Task: estimate the DFT-LDA result for 1T-LiSe2Ti in P-3m1.
Answer: D(E) averaged from about 0.2 eV below to about 0.2 eV above E_F 0.548 states/eV per atom and mean magnitude of the group velocity on the Fermi surface 3.586 10⁵ m/s

Q: What does DFT (PBE) give for K2O6WZr in P4/mmm (-0.8% (100) biaxial strain)?
A: The average volume per atom is 13.3 Å^3/atom.

Q: What does WC give for cubic CoLaO3 in Pm-3m (under an applied pressure of 3 GPa)?
A: The calculated bandgap is 0.00 eV.
In experiments on CoLaO3 (R-3c) at ambient pressure, the band gap is 0.3 eV (at an unstated temperature, by optical conductivity).

Task: estimate the DFT (PBE) result for TiFe3B4 in Pm.
Answer: average distance from the Ti site to its 7 nearest neighbors 2.284 Å